Simulation summary

Compound, Space group, Case, measured, Theory, Result
CsLi2Br3, P-4m2, -, -, AM05, lowest optical-branch frequency at the BZ center (negative for an imaginary mode) 45.77 1/cm
Ag8Sn2Sb, C2/m, -, -, MACE-MPA-0 (machine-learned potential), lowest optical-branch frequency at the BZ center (negative for an imaginary mode) -33.85 1/cm
NbCr2InB4, Pmmm, -, -, PET-OMat-S (machine-learned potential), lowest optical-branch frequency at the BZ center (negative for an imaginary mode) 83.73 1/cm
TiNiSi4, F222, -, -, HSE, lowest optical-branch frequency at the BZ center (negative for an imaginary mode) -44.10 1/cm
Ca2ZnSO6, R-3, -, -, MACE-MPA-0 (machine-learned potential), lowest optical-branch frequency at the BZ center (negative for an imaginary mode) 76.25 1/cm
CaPt2AlSn, P4/nmm, -, -, GGA-PBEsol, lowest optical-branch frequency at the BZ center (negative for an imaginary mode) 43.18 1/cm
vacancy-ordered double perovskite Rb2PtCl6, Fm-3m, +0.5% equibiaxial strain in (001), "unstrained Rb2PtCl6 (Fm-3m): refractive index 1.817 (powder, at 589 nm, grain immersion in white light)", GGA-PBEsol, lowest optical-branch frequency at the BZ center (negative for an imaginary mode) 42.21 1/cm; average electronic part of the relative permittivity 3.322; directionally averaged long-wavelength refractive index 1.823; birefringence (n_e − n_o) 0.001
SrAg3, Pmmn, -, -, GGA-PBEsol, lowest optical-branch frequency at the BZ center (negative for an imaginary mode) 63.54 1/cm
C6H23N3NiO7Te, P-1, -, -, rVV10, lowest optical-branch frequency at the BZ center (negative for an imaginary mode) 27.06 1/cm
hexagonal HfB2, -, +3% axial strain along [0001] at fixed cross-section, -, CHGNet 0.3.0 (machine-learned potential), lowest optical-branch frequency at the BZ center (negative for an imaginary mode) 212.5 1/cm
Co2Pt4AuNi, P4mm, -, -, PET-OMat-S (machine-learned potential), lowest optical-branch frequency at the BZ center (negative for an imaginary mode) 42.18 1/cm
Cu4Ga4SeSTe6, Pm, -, -, PET-MAD-S 1.6 (machine-learned potential), lowest optical-branch frequency at the BZ center (negative for an imaginary mode) -48.90 1/cm
V3In, P4/mmm, -, -, vdW-DF2, lowest optical-branch frequency at the BZ center (negative for an imaginary mode) 125.7 1/cm
MgPb2SnS4, C2/m, -, -, PET-OMat-S (machine-learned potential), lowest optical-branch frequency at the BZ center (negative for an imaginary mode) 47.58 1/cm
Bi4As3Se, Pm, -, -, r²SCAN, lowest optical-branch frequency at the BZ center (negative for an imaginary mode) 37.13 1/cm
C14H16Cu2N8S4, P-1, at 0.5 GPa, -, CHGNet 0.3.0+D3(BJ) (machine-learned potential), lowest optical-branch frequency at the BZ center (negative for an imaginary mode) 48.74 1/cm
AgGa3As2Te2, P-4m2, -, -, PET-MAD-S 1.6 (machine-learned potential), lowest optical-branch frequency at the BZ center (negative for an imaginary mode) 32.66 1/cm
In2PbFeCl6, R-3, -, -, MACE-MPA-0 (machine-learned potential), lowest optical-branch frequency at the BZ center (negative for an imaginary mode) 38.00 1/cm
NbS2, -, sheet, -, GGA-PBEsol, lowest optical-branch frequency at the BZ center (negative for an imaginary mode) 228.7 1/cm
Li2OsRuF12, C2, -, -, SevenNet-0 (machine-learned potential), lowest optical-branch frequency at the BZ center (negative for an imaginary mode) 56.82 1/cm
HgCdSTe, R3m, +2% biaxial (0001) strain at constant perpendicular cell length, -, SG4, lowest optical-branch frequency at the BZ center (negative for an imaginary mode) 23.37 1/cm
C12H16Cl4N2O6Pt, P-1, -, -, rVV10, lowest optical-branch frequency at the BZ center (negative for an imaginary mode) 42.59 1/cm
In2SnI4, C2/m, -, -, PET-OMat-S (machine-learned potential), lowest optical-branch frequency at the BZ center (negative for an imaginary mode) 26.08 1/cm
Zr4GaSi, I422, -, -, HSE12, lowest optical-branch frequency at the BZ center (negative for an imaginary mode) 116.8 1/cm
ZrNiSi, P63mc, -, -, PET-OMat-S (machine-learned potential), lowest optical-branch frequency at the BZ center (negative for an imaginary mode) 146.0 1/cm
Au2Bi3, P63/mmc, -, -, GGA-PBEsol, lowest optical-branch frequency at the BZ center (negative for an imaginary mode) 28.56 1/cm
C2Cl4N3P, Cmcm, at 6 GPa, -, HSE06+D3(BJ), lowest optical-branch frequency at the BZ center (negative for an imaginary mode) 45.22 1/cm
C3H5As3O8, Cmc21, -, -, SevenNet-l3i5+D3(BJ) (machine-learned potential), lowest optical-branch frequency at the BZ center (negative for an imaginary mode) 46.07 1/cm
HfSnSe4, P-3m1, -, -, r2SCAN+D3(BJ), lowest optical-branch frequency at the BZ center (negative for an imaginary mode) 20.30 1/cm
TeAsI, P3m1, -, -, vdW-DF, lowest optical-branch frequency at the BZ center (negative for an imaginary mode) 59.75 1/cm
BaAuZn2Ga, I4mm, -, -, GGA-PBEsol, lowest optical-branch frequency at the BZ center (negative for an imaginary mode) 51.79 1/cm
Na2FeH4, I4/mmm, -, -, GGA-PBEsol, lowest optical-branch frequency at the BZ center (negative for an imaginary mode) 172.8 1/cm